Computed values

VCrH in Cm, +4.5% biaxial strain in the (001) plane by PBE → density of states within about 0.2 eV of the Fermi level 0.641 states/eV per atom, mean Fermi velocity 2.930 10⁵ m/s, energy relative to the unstrained cell 31.71 meV/atom, mean in-plane stress, positive in tension 12.10 GPa
Hf3Ru3As2P in P-6, +3% biaxial strain in the (11-20) plane, other dimensions held by PBE → density of states within about 0.2 eV of the Fermi level 0.554 states/eV per atom
Fe2Ru3Ni3 in Pmmm, orthorhombic, +2.4% strain applied along the [010] axis by r2SCAN → density of states within about 0.2 eV of the Fermi level 0.804 states/eV per atom, spin polarisation near the Fermi level -3.71 %, largest spin moment on one atom 2.899 μB
CuSbS2 in R3m, rhombohedral by PBEsol → density of states within about 0.2 eV of the Fermi level 0.546 states/eV per atom, mean Fermi velocity 4.813 10⁵ m/s
hcp Cd, at 2 gigapascals by LDA → density of states within about 0.2 eV of the Fermi level 0.201 states/eV per atom, mean Fermi velocity 14.13 10⁵ m/s
rocksalt InAs by PBEsol → density of states within about 0.2 eV of the Fermi level 0.563 states/eV per atom, mean Fermi velocity 8.410 10⁵ m/s
Si2CGe in P3m1, trigonal by LDA → density of states within about 0.2 eV of the Fermi level 0.253 states/eV per atom
CuAl2 in Cmcm by PBE → density of states within about 0.2 eV of the Fermi level 0.343 states/eV per atom
WC-type MoN by PBE+rVV10L → density of states within about 0.2 eV of the Fermi level 0.555 states/eV per atom, mean Fermi velocity 6.186 10⁵ m/s, energy relative to the P63mc structure 98.13 meV/atom
TlCuMnN2 in P-4m2, tetragonal by BLYP → density of states within about 0.2 eV of the Fermi level 0.446 states/eV per atom, spin polarisation near the Fermi level 54.22 %, largest spin moment on one atom 3.038 μB
Hf2TiC3 in P-3m1 by PBEsol → density of states within about 0.2 eV of the Fermi level 0.148 states/eV per atom
L12 HfAl3 in Pm-3m, cubic by SCAN → density of states within about 0.2 eV of the Fermi level 0.422 states/eV per atom
CoNiGeSi in P2_1/m, monoclinic, -1% biaxial strain parallel to (010) by PBEsol → density of states within about 0.2 eV of the Fermi level 0.359 states/eV per atom, energy relative to the unstrained cell 1.096 meV/atom, mean in-plane stress, positive in tension -1.263 GPa
CuNi3Zn4 in I4/mmm, tetragonal, +1.6% biaxial strain parallel to (001) by PBEsol → density of states within about 0.2 eV of the Fermi level 0.432 states/eV per atom, energy relative to the unstrained cell 2.077 meV/atom, mean in-plane stress, positive in tension 1.466 GPa
ZnIn2O4, ultrathin sheet by PBE+D3 → density of states within about 0.2 eV of the Fermi level 0.182 states/eV per atom
LaBiTi2O6 in P4/mmm, tetragonal by LAK → density of states within about 0.2 eV of the Fermi level 0.660 states/eV per atom
AsSe in Fm-3m, cubic, with the lattice vectors of AsTe by PBE (remark: doubtful) → density of states within about 0.2 eV of the Fermi level 0.790 states/eV per atom, mean Fermi velocity 10.96 10⁵ m/s
HfB in Fm-3m, cubic, with the lattice vectors of HfC by AM05 → density of states within about 0.2 eV of the Fermi level 0.484 states/eV per atom, mean Fermi velocity 7.374 10⁵ m/s
Ga2NAs in R3m by PBE → density of states within about 0.2 eV of the Fermi level 0.133 states/eV per atom, mean Fermi velocity 3.884 10⁵ m/s
HfZrCl6 in P312, at 4.5 GPa by PBE+D3(BJ) → density of states within about 0.2 eV of the Fermi level 0.704 states/eV per atom
Ag3In4 in Amm2, orthorhombic by PBEsol → density of states within about 0.2 eV of the Fermi level 0.350 states/eV per atom
FeO in P4_2/mmc, tetragonal by PBEsol (remark: not the ground state) → density of states within about 0.2 eV of the Fermi level 0.967 states/eV per atom, mean Fermi velocity 1.643 10⁵ m/s, spin polarisation near the Fermi level -69.47 %, largest spin moment on one atom 1.983 μB; vs lab value: FeO (Fm-3m): ordered moment = 4.03 μB (for Fe, for the composition Fe₀.₉₉O, at 8 K, by neutron diffraction, on a powder)
NiCu2Li in P4/mmm, on the lattice of NiCu2Zn by r2SCAN → density of states within about 0.2 eV of the Fermi level 0.458 states/eV per atom, mean Fermi velocity 5.072 10⁵ m/s, largest spin moment on one atom 0.000 μB
Ga3N2As in I-4m2, tetragonal, -1.5% biaxial strain parallel to (100) by PBE → density of states within about 0.2 eV of the Fermi level 0.082 states/eV per atom, energy relative to the unstrained cell 4.696 meV/atom, mean in-plane stress, positive in tension -3.246 GPa
L12 FePt3 in Pm-3m, cubic by PBE (remark: not the ground state) → density of states within about 0.2 eV of the Fermi level 1.063 states/eV per atom, mean Fermi velocity 3.030 10⁵ m/s, spin polarisation near the Fermi level -37.51 %, largest spin moment on one atom 3.183 μB; vs lab value: ordered moment = 3.3 μB (Cu3Au type, for Fe, 0 K, saturation moment)
LaCuSn in P63/mmc by rSCAN (remark: doubtful) → density of states within about 0.2 eV of the Fermi level 0.209 states/eV per atom
ordered Hf0.25Ti0.75N in C2/m, monoclinic by r2SCAN → density of states within about 0.2 eV of the Fermi level 0.409 states/eV per atom
YB6 in Pm-3m, cubic by r2SCAN → density of states within about 0.2 eV of the Fermi level 0.116 states/eV per atom
InBi in P4/nmm, tetragonal by PBE → density of states within about 0.2 eV of the Fermi level 0.266 states/eV per atom
PdS2 in P-3m1, trigonal, at 3 gigapascals by PBEsol → density of states within about 0.2 eV of the Fermi level 0.344 states/eV per atom
B2 TiPd in Pm-3m by SCAN → density of states within about 0.2 eV of the Fermi level 1.352 states/eV per atom, mean Fermi velocity 3.848 10⁵ m/s
InGaPSb in R3m, rhombohedral by revTPSS → density of states within about 0.2 eV of the Fermi level 0.131 states/eV per atom